Simulation summary

Crystal; Symmetry; Case; Method; Remark; Theoretical band gap [eV]; experiment
ZrSi2O6; C2; -; PBE0; -; 7.72; -
Cs2PtF6; P-3m1; +1.5% shear strain between [1-100] and [11-20]; B3LYP; -; 5.03; -
Zr4VC4; I4/m; -; WC; -; 0.00; -
PbVO3; P21/m; -; B1WC; doubtful; 2.31; -
Cu2HgSnTe4; I-42m; -; PBEsol; -; 0.00; -
perfluoronaphthalene (C10F8); -; at p = 1 GPa; HSE06+D3(BJ); -; 4.03; -
SbAlPAs; Cm; -; AM05; -; 0.00; -
Ni2Ag2In5Bi; P3m1; +3% biaxial strain in the (0001) plane; BEEF-vdW; -; 0.00; -
BaRhCoSnSi; Imm2; -; r²SCAN; -; 0.00; -
MnMoO4; C2/c; in the CuMoO4 lattice; rVV10; -; 0.19; -
Nb2Ni; Fmmm; in the Nb2Pd lattice; HSE06; -; 0.00; -
Ni5ZnAl2; Cmmm; -; AM05; -; 0.00; -
Hg3Zn2Te5; R-3m; -; HSE06; -; 0.00; -
ZnCN2; R-3m; under uniaxial strain of +1% in the [1-100] direction; HSE06; -; 3.35; unstrained ZnCN2 (I-42d): band gap = 4.32 eV (indirect gap)
In2AlAs3; Cm; on the lattice of In2AlSb3; PBEsol; -; 0.00; -
Cr2Pd3Pt5; Pm; spins alternating (001) planes; PBEsol; -; 0.00; -